DFT results

According to DFT (LDA), ZrSiTe (zirconium silicon telluride) (P4/nmm, #129) (lattice fixed to that of ZrGeTe) has an electronic density of states near the Fermi level (within about 0.2 eV) of 0.281 states/eV per atom.
At the DFT-r2SCAN level, MoSi2-type Au<sub>2</sub>Al (lattice fixed to that of MnAu<sub>2</sub>) shows an electronic density of states near the Fermi level (within about 0.2 eV) of 0.237 states/eV per atom and a Fermi velocity averaged over the Fermi surface of 12.02 10⁵ m/s.
At the r2SCAN+rVV10 level, PtTe (R-3m, #166) shows an electronic density of states near the Fermi level (within about 0.2 eV) of 0.463 states/eV per atom and a Fermi velocity averaged over the Fermi surface of 8.400 10⁵ m/s.
Measurements on unstrained MnBi (P63/mmc) find an ordered moment of 3.5 μB (single crystal, for Mn, 300 K, single-crystal neutron diffraction). According to AM05, MnBi (manganese bismuthide) (P6<sub>3</sub>/mmc, #194) (-1.2% isotropic strain within the (0001) plane) has an electronic density of states near the Fermi level (within about 0.2 eV) of 0.501 states/eV per atom, a Fermi velocity averaged over the Fermi surface of 5.334 10⁵ m/s, a spin polarisation near the Fermi level of -0.33 %, a maximum local spin moment of 3.381 μB and a ⟨σ<sub>∥</sub>⟩ (tension positive) of -1.357 GPa.
According to r2SCAN+rVV10, PbCoH<sub>3</sub> (Cmcm, #63) has an electronic density of states near the Fermi level (within about 0.2 eV) of 0.264 states/eV per atom and a spin polarisation near the Fermi level of -59.69 %.
At the DFT-r2SCAN level, BiTaK<sub>2</sub>O<sub>6</sub> (P4/mmm, #123) shows an electronic density of states near the Fermi level (within about 0.2 eV) of 0.146 states/eV per atom.
At the AM05 level, VMoN<sub>2</sub> (P-6m2, #187) (lattice fixed to that of MoNbN<sub>2</sub>) shows an electronic density of states near the Fermi level (within about 0.2 eV) of 0.470 states/eV per atom and a Fermi velocity averaged over the Fermi surface of 3.235 10⁵ m/s.
At the DFT (LDA) level, Zr4AgCu (C2/m) (+0.75% biaxial strain in the (010) plane) shows an electronic density of states near the Fermi level (within about 0.2 eV) of 0.702 states/eV per atom.
According to DFT-PBE, NbBiSr<sub>2</sub>O<sub>6</sub> (P4/mmm, #123) has an electronic density of states near the Fermi level (within about 0.2 eV) of 0.128 states/eV per atom.
At the LDA+SOC level, Sn2CGe (P3m1) shows an electronic density of states near the Fermi level (within about 0.2 eV) of 0.234 states/eV per atom.
At the PBE+D3(BJ) level, hexagonal GaTe (P63/mmc) shows an electronic density of states near the Fermi level (within about 0.2 eV) of 0.019 states/eV per atom.
According to DFT-PBE, a freestanding sheet of SiTe<sub>2</sub> (silicon ditelluride) has an electronic density of states near the Fermi level (within about 0.2 eV) of 0.440 states/eV per atom.
At the DFT-PBEsol level, Bi<sub>4</sub>Mn<sub>2</sub>CaSr (P4mm, #99) (-1.2% uniaxial strain parallel to [100]) (remark: not the ground state; doubtful) shows an electronic density of states near the Fermi level (within about 0.2 eV) of 0.643 states/eV per atom.
According to vdW-DF, La3In (P63/mmc) has an electronic density of states near the Fermi level (within about 0.2 eV) of 1.586 states/eV per atom.
According to DFT-r2SCAN, ThSbTe (P4/nmm, #129) (-2% isotropic strain within the (100) plane) (remark: doubtful) has an electronic density of states near the Fermi level (within about 0.2 eV) of 0.420 states/eV per atom.
At the rev-vdW-DF2 level, Mo<sub>3</sub>NbTa (Cm, #8) (under uniaxial strain of +2% in the [010] direction, other dimensions fixed) shows an electronic density of states near the Fermi level (within about 0.2 eV) of 0.558 states/eV per atom, a strain energy of 8.312 meV per atom and a stress along the uniaxial loading direction (positive for tension) of 7.748 GPa.